Computed values

formula, symmetry, system, measured, theory, result
B3Sb2As, "P3m1, No. 156", -, -, hybrid DFT (HSE06), calculated band gap 1.30 eV
orthorhombic Ba2In2O5, -, +0.5% (001) biaxial strain, "Ba2In2O5 (Ima2): optical gap 2.94 eV (at an unstated temperature, by diffuse reflectance spectroscopy, on a polycrystal)", revTPSS, calculated smallest direct gap 0.983 eV